Simulation summary

Crystal  Symmetry  Method  Volume [Å³ per atom]  experiment
rock-salt HfN  Fm-3m  optB88-vdW  11.6  volume 11.53 Å³/atom (diffraction)